| crystal | symmetry | case | method | remark | result | experimental value |
|---|---|---|---|---|---|---|
| Hf3SSe5 | P3m1, no. 156 | neutral S vacancy, 36-atom supercell, elemental reference states | PBE+D3(BJ) | - | formation energy 4.39 eV | - |
| 3R-MoS2 | R3m, no. 160 | ultrathin sheet, N = 2 layers | DFT (r2SCAN) | doubtful | ionization energy 5.54 eV | MoS2 (2H monolayer, P63/mmc): ionisation energy 6.02 eV (monolayer, UPS) |
| bcc Fe(001) surface | Im-3m, no. 229 | 4.3 Å slab | DFT (r2SCAN) | - | vacuum work function 3.71 eV | work function 4.4 eV ((001) face, approximate value) |
| MnFeAl2 | P4/mmm | (110) surface, 8.1 Å film | DFT (LDA) | - | vacuum work function 4.81 eV | - |